Calculated properties

With LDA, we obtain for CoNi3Sn4 (R3) a cell volume per atom of 15 Å³ per atom.

With PBEsol, we obtain for Pb5Se3Te2 (C2/m, no. 12) ((0001)-plane biaxial strain: -0.8%) a cell volume per atom of 30 Å³ per atom.

With PBEsol, we obtain for IrRuO4 (Cmmm, no. 65) ((100)-plane biaxial strain: -2.25%) a cell volume per atom of 10 Å³ per atom.

Calculations on NiCu2NaF7 (C2/c, no. 15) with PBE+U yield a cell volume per atom of 12 Å³ per atom.

Calculations on strontium titanate (Amm2, no. 38) (+1.5% uniaxial deformation along [001]) with rigid-ion Morse (force field) (remark: doubtful) yield a cell volume per atom of 12 Å³ per atom. In experiments on unstrained SrTiO3 (Pm-3m), the volume is 11.91 Å³/atom (diffraction).

With PBE, we obtain for IrMoTi2Si4 (Pm, no. 6) ((001)-plane biaxial strain: -3%) a cell volume per atom of 14 Å³ per atom.

Calculations on platinum (Fm-3m, no. 225) with PBE yield a cell volume per atom of 16 Å³ per atom. As measured, Pt (Fm-3m) has a volume of 15.08 Å³/atom (diffraction).

Calculations on tungsten triselenide (P-42_1m, no. 113) ((001)-plane biaxial strain: +0.8%) with PBE+D3(BJ) yield a cell volume per atom of 34 Å³ per atom.

Calculations on NaTl-type CdLi with LDA yield a cell volume per atom of 17 Å³ per atom.

With PBE, we obtain for ZnAg2O2 (P2_1/c, no. 14) ((100)-plane biaxial strain: -1%) a cell volume per atom of 15 Å³ per atom.

Calculations on PbCs4Cl6 (R-3c, no. 167) with PET-OMAD-S (machine-learned potential) yield a cell volume per atom of 37 Å³ per atom.

Calculations on tsumoite (bismuth monotelluride) ((0001)-plane biaxial strain: +2.4%) with PBE+D3(BJ) yield a cell volume per atom of 34 Å³ per atom. When unstrained BiTe (P-3m1) is measured, the volume is 33.89 Å³/atom (diffraction).

Calculations on In2TeSe (Cm, no. 8) (-2.4% uniaxial deformation along [100]) with MACE-MPA-0+D3(BJ) (machine-learned potential) yield a cell volume per atom of 32 Å³ per atom.

With PBEsol, we obtain for Ge3P4 (P31c, no. 159) a cell volume per atom of 21 Å³ per atom.

With MACE-MPA-0 (machine-learned potential), we obtain for Cd2Mg2SiGeO8 (Imm2, no. 44) a cell volume per atom of 11 Å³ per atom.

Calculations on CaCo2ZrO6 (R32) with MACE-MPA-0 (machine-learned potential) yield a cell volume per atom of 10 Å³ per atom.